Calculated properties

Sn2Ge7C3 (#8), B on the C site (site 2 of 3), 1 out of 9 | LDA | density of states N(E) averaged over approximately EF ± 0.4 eV: 0.084 states/eV per atom
VSnS2Se2 (Pm) | LDA (remark: doubtful: it includes the strain energy of another functional's geometry) | ΔEf: -0.54 eV atom⁻¹
VRu3Si2 (#123), (110) surface plane, 8.2 Å slab | HSE | density of states N(E) averaged over approximately EF ± 0.2 eV: 0.179 states/eV per atom | spin polarization P close to the Fermi level: -12.54 %
LiO3 (#44), (100) surface plane, 4.1 Å slab | PET-MAD-S 1.6 (machine-learned potential) | γ_surf: 0.39 J m⁻²
CsPbCO3F (#187), Sn on the Pb site, 1 out of 6 | r²SCAN (remark: doubtful: the cell's symmetry or starting geometry may have kept it from a lower structure) | ⟨d⟩ from the doped site to its 8 NNs: 2.634 Å
Mg3Ag4Al (#166) | HSE | density of states N(E) averaged over approximately EF ± 0.4 eV: 0.230 states/eV per atom
Zr5Ge3N (#193) | GGA-PBEsol | density of states N(E) averaged over approximately EF ± 0.4 eV: 0.458 states/eV per atom
Pt3TeS4Se, P on the S site (site 1 of 2) in a sheet, 1 out of 16 | LDA | calculated maximum gap around the Fermi energy: 0.849 eV | calculated occupied-unoccupied gap: 0.000 eV
ordered Cd0.25Hg0.25Zn0.5S (#6), neutral antisite Cd on the Zn sublattice (site 2 of 2), supercell of 32 atoms | HSE | average displacement of first-nearest-neighbor atoms away from the defect site: 0.148 Å | max. displacement of host atoms: 0.159 Å
Nb5WC2N4 (P3m1), neutral Nb vacancy (site 4 of 5), 48-atom cell | r²SCAN | density of states N(E) averaged over approximately EF ± 0.4 eV: 0.262 states/eV per atom
TiSi2NbC4 (#156), neutral Ti monovacancy, supercell of 32 atoms | GGA-PBEsol | density of states N(E) averaged over approximately EF ± 0.4 eV: 0.329 states/eV per atom
SrI2 (#61), (010) surface plane, 15.2 Å slab | GGA-PBEsol | EA: 2.78 eV
LaAgSb2 (#129), neutral Sb monovacancy (4-fold site), supercell of 32 atoms | r²SCAN (remark: doubtful) | density of states N(E) averaged over approximately EF ± 0.4 eV: 0.210 states/eV per atom
BeO (#176), neutral native O interstitial, supercell of 36 atoms | r2SCAN+D4 | calculated maximum gap around the Fermi energy: 5.835 eV | calculated occupied-unoccupied gap: 5.835 eV; vs experiment: undoped BeO (wurtzite, P63mc): band gap 10.6 eV
ordered PtSe1.6Te0.4 (#2), S on the Se site (site 1 of 4), 1 out of 16 | BEEF-vdW | substitutional energy: 0.01 eV
RbGaSbH (#156), (11-20) surface plane, 4.4 Å slab | r²SCAN | γ_surf: 0.36 J m⁻²
HfSn2S4Se2 (#12), two-dimensional crystal, 2L | rVV10 | orientationally averaged effective hole mass (harmonic average): 0.238 m₀
ordered Cs0.5K0.5S (#189) | PET-OMAD-S (machine-learned potential) | Hill-averaged shear modulus GH: 9.26 GPa | Hill-averaged Young's modulus: 23.68 GPa | elastic constant C11: 27.78 GPa | elastic constant C12: 14.30 GPa | elastic constant C13: 12.61 GPa | elastic constant C33: 25.63 GPa
LiNbO2 (#160), Ta on the Nb site, 1 out of 13 | LDA (remark: doubtful: it includes the strain energy of another functional's geometry) | substitutional energy: 0.13 eV
CdSnO3 (Pnma), (001) surface, 11.0 Å film | r2SCAN+rVV10 | E_vac − E_VBM: 6.87 eV
Ba4SbTe2Cl (#139), (100) surface plane, 10.3 Å slab | HSE | γ_surf: 0.27 J m⁻²
MgLaCu2Al (I-4m2) | PET-OMat-S (machine-learned potential) (remark: without LO-TO splitting) | top zone-centre optical mode: 286 cm-1
beta-Nb2C (#162), (10-10) surface plane, 15.6 Å slab | rev-vdW-DF2 | calculated band gap: 0.00 eV; vs experiment: bulk NbC0.5 (alloy, orthorhombic): band gap 0 eV (a metal, no gap)
AuCu4Si (#12), neutral antisite Cu on the Au sublattice, supercell of 24 atoms | HSE (remark: doubtful) | density of states N(E) averaged over approximately EF ± 0.4 eV: 0.290 states/eV per atom